| Compound | Space group | Functional | Calculated E_g^dir [eV] | Calculated E_gap with SO coupling [eV] | Crystallographic density D_x [g/cc] | Energy above the convex hull of competing phases [meV/atom] | measured |
|---|---|---|---|---|---|---|---|
| B-Ta2O5 | C2/c | r2SCANh | 4.73 | 4.51 | 8.81 | -125 | Ta2O5 (Amm2): band gap = 4.0 eV (powder, diffuse reflectance); Ta2O5 (phase not stated): band gap = 4.2 eV (300 K); Ta2O5 (α, orthorhombic (low)): density = 8.3 g/cm³ |